DFT results

Pt3Pd (#139), under biaxial strain of +1.5% in the (001) plane; r²SCAN; V/N: 15.3 Å^3/atom
Ta3Ga (Pm-3n); HSE; V/N: 17.2 Å^3/atom
TaPd2 (#63); HSE (remark: doubtful); V/N: 15.7 Å^3/atom; vs measured: TaPd2 (Immm): volume 15.36 Å³/atom (diffraction)
CsZn4P2As (#123); GGA-PBEsol; V/N: 21.4 Å^3/atom